Computed values

1. CaZrO<sub>3</sub> (space group R3c, #161): PET-OMAD-S (machine-learned potential) (remark: without LO-TO splitting) highest optical phonon frequency at Γ 747 cm-1
2. CoPt<sub>5</sub>Fe<sub>2</sub> (space group I4/mmm, #139): BLYP (remark: doubtful: it includes the strain energy of another functional's geometry) E<sub>form</sub> -0.14 eV atom⁻¹
3. zircon LuVO<sub>4</sub>, +2% strain along the [110] axis, no transverse cell relaxation: HSE06 computed direct gap E<sub>g</sub>,dir 4.476 eV; vs lab value: LuVO4 (I41/amd): optical gap = 3.76 eV (at an unstated temperature, by optical absorption, on a single crystal)
4. HfVSe<sub>3</sub>Te (space group P3m1, #156), with the lattice vectors of HfSnSe<sub>3</sub>Te: r²SCAN+D3(BJ) net magnetic moment μ 0.19 Bohr magnetons per atom
5. SrCa2O3 (space group P-3m1): HSE06 computed band gap E<sub>g</sub> 5.00 eV
6. Mg<sub>2</sub>CdZnS<sub>4</sub> (space group I-42m, #121): HSE06 electron effective mass 0.23 m_e
7. ZnRh<sub>2</sub>NiC (space group P4/mmm, #123): r²SCAN (remark: without LO-TO splitting) highest optical phonon frequency at Γ 583 cm-1
8. Sr2AgAs (space group Fm-3m): HSE06 computed band gap E<sub>g</sub> 0.24 eV
9. Ti<sub>4</sub>Al<sub>3</sub> (space group I4/mmm, #139): MS0 average volume per atom 16.6 Å³/atom
10. anatase TiO<sub>2</sub>, +1.5% strain along the [110] axis, no transverse cell relaxation: PBEsol strain energy 2.357 meV per atom, uniaxial tensile stress (negative in compression) 4.576 GPa
11. HgP<sub>2</sub> (space group Pna2<sub>1</sub>, #33), -1.5% axial strain in the [001] direction: HSE06 computed band gap E<sub>g</sub> 1.91 eV
12. Mg<sub>2</sub>ScAl (space group P4/mmm, #123): PET-OMAD-S (machine-learned potential) average volume per atom 20.3 Å³/atom
13. CaZr2Ir2 (space group I4/mmm), +3% biaxial strain in the (001) plane: PBEsol (remark: without LO-TO splitting) highest optical phonon frequency at Γ 230 cm-1
14. PdP2O6 (space group Pmna), +1.5% uniaxial strain along [100]: HSE06 average volume per atom 14.2 Å³/atom; vs lab value: unstrained PdP2O6 (Pmna): volume = 13.41 Å³/atom (diffraction)
15. Ti<sub>3</sub>WZn<sub>2</sub> (space group P4/mmm, #123): BLYP E<sub>form</sub> -0.16 eV atom⁻¹
16. W5Al (space group P4/mmm): LAK DOS within ~0.2 eV of E<sub>F</sub> 0.868 states/eV per atom